Calculated properties

compound	symmetry	system	functional	remark	result	expt.
ordered MgTe0.75Se0.25	#221	-	PBEsol	-	energy of mixing from MgSe and MgTe in the Fm-3m structure 37.01 meV/atom	-
ordered Hg0.125Cd0.125Zn0.75Se	#111	-	r2SCAN	-	formation energy -0.75 eV/atom	-
YInO2	#166	-	SevenNet-l3i5 (machine-learned potential)	-	bulk modulus 84 GPa	-
IrPdTi2La	#107	-	HSE06	-	volume 20.3 Å³/atom	-
1T-HfSe2	-	-	HSE06+D3(BJ)	-	theoretical band gap 1.18 eV	band gap 1.1 eV
LiNbO2	P63/mmc	+2% biaxial strain in the (10-10) plane	PBEsol	-	static dielectric constant 16.7	-
ordered V3W0.5Mo0.5	#123	-	HSE06	-	theoretical band gap 0.00 eV	-
Au2Cs3Br	#123	-	r2SCAN	without LO-TO splitting	highest zone-center phonon 90 cm-1	-
Cd6SeTe5	#156	-	LDA	-	formation energy -0.38 eV/atom	-
NiAs-type AlAs	#194	-	RPA@r2SCAN	-	formation energy -0.36 eV/atom	AlAs (F-43m): formation enthalpy -29 kcal/mol, or -0.629 eV/atom
TaCa2KO5	#71	-	HSE06	-	volume 14.4 Å³/atom	-
ordered YTiSi0.25Ge0.75	#107	-	PBEsol	-	volume 20.2 Å³/atom	-
CaPbHfZrO6	Cm	-	r2SCAN+rVV10	-	formation energy -3.21 eV/atom	-
TlBiSe3	#160	-	TASK	-	hole mass (harmonic mean over directions) 0.524 m_e	-
AlCoPtZr	#216	-	PET-OMat-S (machine-learned potential)	not the ground state	longitudinal speed of sound in a polycrystal 4.640 km/s; transverse speed of sound in a polycrystal 2.075 km/s; elastic Debye temperature 277.6 K	-
TiTaN2	#150	-	r2SCAN+SOC	-	volume 10.9 Å³/atom	-
MoPt4	I4/m	-	HSE06	-	elastic constant C33 422.1 GPa; elastic constant C44 150.7 GPa; Poisson's ratio (Hill average) 0.325; longitudinal speed of sound in a polycrystal 4.817 km/s; transverse speed of sound in a polycrystal 2.451 km/s; elastic Debye temperature 331.6 K	-
AlCoIrSc	#119	-	r2SCAN+rVV10	-	density of states within about 0.4 eV of the Fermi level 0.259 states/eV per atom	-
TaZr3C4	#65	-	PBEsol	-	volume 12.2 Å³/atom	-
ordered MgAs0.5P3.5	#1	-	r2SCAN	-	volume 20.2 Å³/atom	-
HfPb2GeN4	#8	on the lattice of Sn2HfGeN4	SevenNet-0 (machine-learned potential)	without LO-TO splitting	highest zone-center phonon 757 cm-1	-
Zr3Pd	Pm-3n	-	r2SCAN	-	theoretical band gap 0.00 eV	-
RbLi2AsBr6	R-3	on the lattice of RbLi2SbBr6	PBEsol	without LO-TO splitting	highest zone-center phonon 276 cm-1	-
ordered AlP0.6Sb0.4	#119	-	r2SCAN	-	volume 23.8 Å³/atom	-
TaN	P-62m	-0.8% biaxial strain in the (0001) plane	HSE06	-	lowest optical phonon at the zone centre (negative if imaginary) 155.4 cm⁻¹	-
ordered AgGa0.5Al0.5O2	#187	-	TASK	-	theoretical band gap 1.95 eV	-
Zn5OSe4	#119	-	r2SCAN+D3(BJ)	-	volume 19.7 Å³/atom	-
ZrSr6Se8	#225	on the lattice of Ca6ZrSe8	DSH	-	theoretical band gap 3.09 eV	-
FeTi3	#71	-	PBEsol+DMFT	-	largest lasting moment of a d shell in the paramagnet 0.151 μB; largest instantaneous moment of a d shell 1.692 μB; mass enhancement of the quasiparticles 1.220	-
Al5Ti3	#42	-	SCAN	-	density of states within about 0.2 eV of the Fermi level 0.873 states/eV per atom	-
Ga4LaSr	#119	-	r2SCAN	-	volume 24.4 Å³/atom	-
rhombohedral perovskite CrLaO3	-	-	SCAN+rVV10	not the ground state	formation energy -3.32 eV/atom	CrLaO3 (Pnma): formation enthalpy -1536 kJ/mol, or -3.184 eV/atom (298.15 K, from solid-state cell emf measured at 875-1175 K)